[DFT-HSE06] stannite SnFeCu2S4, (100) facet, 10.8 Å thick (remark: not the ground state; doubtful: it includes the strain energy of another functional's geometry): E_surf = 0.94 J/m^2
[DFT-PBEsol] Ir2VTe3Se3 in Cm: magnetic moment = 0.11 μ_B/atom
[DFT-HSE06] Ag2Au2Mg3 in C2/m: electronic DOS in a window of about ±0.4 eV centered on the Fermi energy = 0.241 states/eV per atom
[DFT-r2SCAN] LiNaK2Te2 in P-4m2: cell volume per atom = 32.7 A^3/atom
[DFT-PBEsol] Mn3Sn in P63/mmc, Lu substituting for Mn, 1 in 18: substitution energy E_sub = 0.72 eV
[DFT-PBEsol] Mn7YO12 in Im-3, neutral vacant O site, vs. pure elements, 40 atoms/cell (remark: not the ground state): formation enthalpy = 3.99 eV
[r2SCAN+rVV10] MoWTa2P4 in P-6m2, (11-20) facet, 4.9 Å thick: electronic DOS in a window of about ±0.2 eV centered on the Fermi energy = 0.533 states/eV per atom
[DFT-PBEsol] InCu3Ag2 in Cm, (010) facet, 7.6 Å thick: E_surf = 1.23 J/m^2
[DFT-HSE06] ZnCu2Au in I4/mmm, (100) facet, 5.6 Å thick: electronic DOS in a window of about ±0.2 eV centered on the Fermi energy = 0.265 states/eV per atom
[DFT-PBEsol] Co4Ir3 in R-3m, (11-20) facet, 3.9 Å thick: work function φ = 4.72 eV
[DFT-r2SCAN] PtN2 in Pa-3, Mn atom occupying a Pt lattice site, with 12.5% manganese: total spin moment per cell = 3 μ_B, maximum local spin moment = 3.043 μ_B
[DFT-HSE06] HfRhSi, (100) film, about 13 Å thick, with Nb for the outermost Hf: work function φ = 3.52 eV
[DFT-r2SCAN] K2NiF4-type ZnK2F4, Cl atom occupying a F lattice site (6-fold site), 1 out of 20: calculated widest DOS gap near the Fermi level EF = 4.945 eV, calculated E_LUMO − E_HOMO = 4.945 eV
[DFT-PBEsol] InZrTe in I4/mmm, (100) facet, 6.0 Å thick: work function φ = 4.19 eV
[DFT-r2SCAN] Ir2CaB2 in Fddd: cell volume per atom = 14.6 A^3/atom [experiment: volume = 14.59 Å³/atom (diffraction)]
[MS0] SnGa2I6 in R3 (remark: doubtful): CBM effective mass = 0.60 m0